First-principles data

At the DFT-r2SCAN level, the point defect Au_Ni (5-fold site) in yttrium nickel silicide YNi3Si3 in I4/mmm (1/12 substitution) shows a density of electronic states g(E) within roughly 0.4 eV on either side of the Fermi level of 0.348 states/eV per atom. According to HSE06+D3(BJ), I substituting for Te (site 2 of 3) in 1T'-TaTe2 in C2/m (1 in 18) (remark: doubtful: the cells may differ in a second way, such as a distortion that only some of them made, so their differences needn't come from the stated change) has a substitution energy E_sub of -0.25 eV. According to DFT-r2SCAN, the (001) surface of tantalum niobium carbide Ta4NbC5 in I4/m (thickness t = 4.4 Å) has a theoretical band gap of 0.00 eV. At the r²SCAN+SOC level, a neutral Hf vacancy in HfZrCS in P-3m1 (32-atom cell) shows a density of electronic states g(E) within roughly 0.4 eV on either side of the Fermi level of 0.247 states/eV per atom. At the r²SCAN+SOC level, the point defect Hg_Al (8-fold site) in Nb-Rh-Al compound NbRh2Al3 in P4/mmm (1/12 substitution) (remark: doubtful: it includes the strain energy of another functional's geometry) shows a substitution energy E_sub of 3.06 eV. At the WC level, Au substituting for Pt in SrCaPtAl in R3m (14.3% Au) shows a density of electronic states g(E) within roughly 0.4 eV on either side of the Fermi level of 0.759 states/eV per atom. According to WC, the lithium copper tantalum selenide LiCu2TaSe4 in P-42m has an electron effective mass of 0.96 m_e. At the DFT-r2SCAN level, the copper manganese gallium sulfide CuMnGaS3 in P1 shows a net magnetization of 0.83 Bohr magnetons per atom. According to DFT-PBEsol, a neutral Co-on-Al antisite (12-fold site) in HfCoAl5 in P4/mmm (28-atom cell) has a density of electronic states g(E) within roughly 0.4 eV on either side of the Fermi level of 0.352 states/eV per atom. According to PET-OMat-S (machine-learned potential), SrPdCuAsSb in P4/nmm has an enthalpy of formation of -0.62 eV per atom. According to DFT-HSE06, the (110) surface of Sc-Hf-Pd compound Sc4HfPd5 in P4/mmm (thickness t = 9.2 Å) (remark: doubtful) has a density of electronic states g(E) within roughly 0.2 eV on either side of the Fermi level of 0.543 states/eV per atom. According to DFT-PBEsol, a neutral Sc vacancy in C15 ScAl2 in Fd-3m (24-atom cell) has a density of electronic states g(E) within roughly 0.4 eV on either side of the Fermi level of 0.501 states/eV per atom. According to DFT (LDA), TaW3S7Te in P1 (remark: doubtful) has a density of electronic states g(E) within roughly 0.4 eV on either side of the Fermi level of 0.287 states/eV per atom. At the HSE03 level, the Ta-Pb-W compound Ta7PbW8 in C2/m (near pair) (remark: doubtful: it includes the strain energy of another functional's geometry) shows a pairwise interaction energy ΔE_int (positive = repulsive) of -0.196 eV. At the MS0 level, the titanium germanide Ti5Ge3 in P63/mcm shows a density of electronic states g(E) within roughly 0.4 eV on either side of the Fermi level of 0.632 states/eV per atom. According to PET-MAD-S 1.6 (machine-learned potential), AgSnCl3 in R-3 has an elastic stiffness coefficient c44 of 2.69 GPa, a Poisson's ratio (Hill) of 0.438, a polycrystalline longitudinal elastic wave velocity v_l of 2.564 km/s, a transverse elastic wave velocity in the polycrystal of 0.854 km/s and a θ_D from elastic constants of 95.92 K. According to DFT-r2SCAN, ThAsS in P4/nmm (remark: doubtful) has a density of electronic states g(E) within roughly 0.4 eV on either side of the Fermi level of 0.365 states/eV per atom. At the DFT-PBEsol level, the (100) surface of Ta-Nb-W-Mo compound TaNb2W2Mo in Cmmm (thickness t = 9.6 Å) shows a density of electronic states g(E) within roughly 0.2 eV on either side of the Fermi level of 1.267 states/eV per atom. According to OFR2, the nickel platinum aluminum silicide Ni2Pt2AlSi7 in Fmm2 (remark: doubtful: it includes the strain energy of another functional's geometry) has a ΔE_mix vs. P4/mmm NiPtAl4 and P4/mmm NiPtSi4 of -54.09 meV/atom. According to DFT-PBEsol, the neutral point defect Va_Tl in LiTl2SbCl6 in C2/m (30-atom supercell, referenced to the pure elements) has a formation energy of 2.08 eV. At the DFT-r2SCAN level, Ta substituting for Mg in antifluorite Mg2Ge in Fm-3m (1 in 32) (remark: doubtful: the moment doesn't fit the electron count, so bands are partly filled on this k-mesh) shows a M_tot per cell of 2.112 μB and a highest spin moment of any atom of 0.988 μB. According to DFT-r2SCAN, the (100) surface of Zr-Ni compound Zr5Ni2 in C2/c (thickness t = 7.6 Å) has a mean nearest-neighbour distance of 2.498 angstrom, a z_max − z_min of the slab's atomic positions of 6.380 angstrom and a shortest nearest-neighbor distance of 2.466 angstrom. At the DFT-PBEsol level, the point defect Sn_Ga (10-fold site) in La-Ga-Al compound La3Ga3Al8 in Immm (1/9 substitution) shows a density of electronic states g(E) within roughly 0.4 eV on either side of the Fermi level of 0.388 states/eV per atom. At the DFT (LDA) level, the (11-20) surface of CdInAsS in R3m (thickness t = 8.5 Å) (remark: doubtful: it includes the strain energy of another functional's geometry) shows a surface formation energy of 0.54 J/m^2. Experiment gives NiMoO4 (C2/m) an ordered moment of 1.62 μB (for Ni, 1.5 K, neutron powder diffraction). According to DFT-PBEsol, α-NiMoO4 in C2/m has a highest spin moment of any atom of 1.516 μB. According to DFT-HSE06, the neutral point defect Ga_i in Ga2AlNP2 in Cm (36-atom supercell, referenced to the pure elements) (remark: doubtful: it includes the strain energy of another functional's geometry) has a formation energy of 1.76 eV. According to PBEsol+DMFT, the point defect Sb_Al in CsCl-type FeAl (1/16 substitution) has a largest local d moment surviving at long times in the paramagnet of 0.567 μB and a highest instantaneous on-site magnetic moment of the d electrons of 1.716 μB. According to DFT-HSE06, Rb4Ag2As2SeS7 in P1 (far pair) has an a-axis lattice constant of 7.880 angstrom, a unit cell dimension b of 11.31 angstrom, a unit-cell parameter c of 11.60 angstrom and a minimum distance between the two selenium atoms of 4.841 angstrom. According to r²SCAN+rVV10+SOC, the point defect Ta_Cu in barium copper oxide Ba2CuO3 in Immm (1/5 substitution) (remark: doubtful: it includes the strain energy of another functional's geometry) has a substitution energy E_sub of -3.80 eV. According to DFT-PBEsol, the (100) surface of Zr-Co-Cu compound ZrCoCu2 in I4/mmm (thickness t = 5.4 Å) has a density of electronic states g(E) within roughly 0.2 eV on either side of the Fermi level of 0.995 states/eV per atom, an electron spin polarization in an energy window around E_F of -52.82 % and a highest spin moment of any atom of 1.135 μB. At the DFT-PBEsol level, a neutral O vacancy in Fr5PtPoO2 in P4/mmm (36-atom cell, from the pure elements) shows a formation energy of 3.53 eV. At the DFT-HSE06 level, Y2Sc2CSb2 in I4/mmm shows a density of electronic states g(E) within roughly 0.2 eV on either side of the Fermi level of 0.775 states/eV per atom.